Crystal & Symmetry & Case & experiment & Theory & Remark & Calculated band gap [eV] \\
\hline
scheelite-type BaMoO4 & I41/a & - & optical gap 4.3 eV (scheelite, powder, solid-state synthesis at 900 C, crystallite size 154 nm, UV-Vis absorption) & HSE06 & - & 5.6 \\
tetragonal Ca2PbSiN4 & I-42m, #121 & - & - & HSE06 & - & 0.8 \\
tetragonal AgNbF6 & P42/mcm, #132 & - & - & HSE06 & - & 4.5 \\
orthorhombic Cr2SiO4 & Fddd, #70 & - & - & HSE06 & - & 3.9 \\
hexagonal NaNbS2 & P63/mmc, #194 & - & - & HSE06 & - & 1.1 \\
MgZn3Se4 & I-42m & - & - & HSE06 & - & 2.6 \\
K3GaF6 & Fm-3m & - & - & HSE06 & - & 8.3 \\
monoclinic ordered Sc0.25Al0.75N & Cm, #8 & - & - & HSE06 & - & 5.0 \\
orthorhombic Cu3ScO6 & Cmmm, #65 & - & - & HSE06 & - & 1.8 \\
hexagonal CsDyO2 & P63/mmc, #194 & - & - & DD-r²SCANH & 4f levels left out & 5.3 \\
zinc blende AlP & - & - & band gap 2.41 eV (adamantine, 300 K) & HSE06 & - & 2.3 \\
lanarkite-type Pb2MoO5 & - & - & band gap 4.25 eV (single crystal, optical absorption edge) & HSE06 & - & 3.8 \\
triclinic Sr3Al3N5 & P-1, #2 & - & - & HSE06 & - & 3.4 \\
alpha-LiAlH4 & P21/c & - & - & r²SCAN & - & 5.1 \\
orthorhombic LaScO3 & - & - & band gap 6.0 eV (onset of optical conductivity) & HSE06 & - & 5.8 \\
RbNa(OH)2 & I4/mcm & - & - & HSE06 & - & 5.4 \\
tetragonal ScNb2O6 & P42/mnm, #136 & - & - & HSE06 & - & 0.0 \\
triclinic CuTiF6 & P-1, #2 & - & - & r²SCAN+U+rVV10 & - & 1.1 \\
alpha-LiGaO2 & R-3m, #166 & - & LiGaO2 (Pna21): band gap 5.6 eV (powder, optical band gap) & HSE06 & - & 5.9 \\
monoclinic Na5AgO4 & C2/m, #12 & - & - & DD-r²SCANH with spin-orbit coupling & - & 4.0 \\
AgI & F-43m & - & band gap 2.8 eV (zincblende) & r²SCAN & - & 1.8 \\
MgFeCrO4 & Imma & - & - & HSE06 & - & 2.7 \\
Ge3P4 & P-43m & - & - & r²SCAN & - & 0.4 \\
tetragonal LaNi2GaGe & P4/nmm, #129 & without spin polarization & - & r²SCAN & - & 0.0 \\
trigonal SrMg2Bi2 & P-3m1, #164 & - & - & r²SCAN & - & 1.1 \\
orthorhombic SrAg3F6 & Cmmm, #65 & - & - & HSE06 & - & 2.1 \\
rhombohedral UTaC2 & R-3m, #166 & - & - & r²SCAN & - & 0.0 \\
CuZn2AlSe4 & Cm & - & - & HSE06 & - & 1.7 \\
AgNi3O2F6 & P-3m1 & - & - & r²SCAN+U & - & 0.0 \\
tetragonal SrPdGe3 & I4mm, #107 & - & band gap 0 eV (BaNiSn3 type, a metal, no gap) & r²SCAN+rVV10 & - & 0.0 \\
cubic FePd6Bi & Fm-3m, #225 & - & - & r²SCAN & - & 0.0 \\
rhombohedral Sc6TeO12 & R-3, #148 & - & - & r²SCAN & - & 4.3 \\